Simulation summary

Zr3Si3N8 in R3; PET-OMat-S (machine-learned potential); bulk modulus 149 GPa
InGaAlAs3 in P3m1; GGA-PBEsol; bulk modulus 64 GPa
ScBiAl2O6 in R3; PET-OMat-S (machine-learned potential); bulk modulus 159 GPa
fluorite-type PtIn2; GGA-PBE; bulk modulus 92 GPa
Ru2Co5Ge2Si2 in P3m1; MACE-MPA-0 (machine-learned potential); bulk modulus 186 GPa
ScGa2AlO6 in R3; MACE-MPA-0 (machine-learned potential); bulk modulus 185 GPa
Pt3CoNi8 in Pmmm; PET-OMat-S (machine-learned potential); bulk modulus 201 GPa
CdHgZnS3 in P3m1; GGA-PBE; bulk modulus 56 GPa
Ga4Te3S in P3m1; PET-OMat-S+D3(BJ) (machine-learned potential); bulk modulus 25 GPa
simple cubic germanium in Pm-3m; rSCAN (remark: doubtful: the k-mesh, or the interpolation on it, may be too coarse); bulk modulus 78 GPa; vs experiment: Ge (phase not stated): bulk modulus 75.4 GPa (273 K, cubic, from single-crystal elastic constants)
cubic perovskite strontium zirconate, at 4.5 GPa; GGA-PBEsol; bulk modulus 184 GPa; vs experiment: SrZrO3 (Pnma) at ambient pressure: bulk modulus 157 GPa (powder, quoted from McKnight et al. and Knight and Bull)
rock-salt CdTe in Fm-3m; GGA-PBEsol; bulk modulus 56 GPa; vs experiment: bulk modulus 68.7 GPa (6-coordinate, high-pressure phase)
PbGe in F-43m, on the lattice of PbSn; PET-OMat-S (machine-learned potential); bulk modulus 14 GPa
CdZnTe2 in I-42d; bond-order (force field); bulk modulus 45 GPa
HgZn3S4 in P3m1; GGA-PBE; bulk modulus 63 GPa
γ′-TiNi3; GGA-PBEsol; bulk modulus 214 GPa
Y2Sc2AlN5 in R3m; SevenNet-l3i5 (machine-learned potential); bulk modulus 179 GPa
Cd6S3SeTe2 in P3m1; PET-MAD-S 1.6 (machine-learned potential); bulk modulus 49 GPa
CdZn3O4 in Cm; MACE-MPA-0 (machine-learned potential); bulk modulus 113 GPa
TiSiC2 in P6_3mc; PET-OMat-S+D3(BJ) (machine-learned potential); bulk modulus 182 GPa
PtCoSi in F-43m; SevenNet-0 (machine-learned potential); bulk modulus 203 GPa
AlVC2 in P3m1; PET-OMat-S (machine-learned potential); bulk modulus 170 GPa
Al2TeSe in R3m; PBE+D3(BJ); bulk modulus 28 GPa
TaMoC2 in P4/mmm; optB86b-vdW; bulk modulus 337 GPa
Ge2SeS in P4/mmm; PET-OMat-S (machine-learned potential); bulk modulus 68 GPa
Cd4Se3Te in Pmm2; DFT-LDA; bulk modulus 53 GPa
RhCo in Pm; PET-OMat-S (machine-learned potential); bulk modulus 154 GPa
zinc blende cadmium oxide; r²SCAN; bulk modulus 108 GPa; vs experiment: CdO (Fm-3m): bulk modulus 140 GPa
SnGeSe2 in P4/mmm; DFT-LDA; bulk modulus 65 GPa
simple cubic bismuth; GGA-PBE; bulk modulus 46 GPa; vs experiment: Bi (R-3m): bulk modulus 32 GPa (298 K)
CdI2-type platinum diselenide; optB88-vdW (remark: doubtful: it relaxed to a cell whose proportions differ from the given one's by over 8%); bulk modulus 45 GPa
rock salt magnesium sulfide in Fm-3m; GGA-PBE; bulk modulus 74 GPa; vs experiment: bulk modulus 78.9 GPa (powder, high-pressure equation of state)